{"compound": "cubic Al3Ni", "space_group": "Pm-3m", "method": "MACE-MPA-0 (machine-learned potential)", "atomic volume [Å³ per atom]": 13.8}
{"compound": "monoclinic NbSb2 (niobium diantimonide)", "space_group": "C2/m", "expt.": "volume 22.25 Å³/atom (130 K, diffraction)", "method": "PBEsol", "atomic volume [Å³ per atom]": 22.2}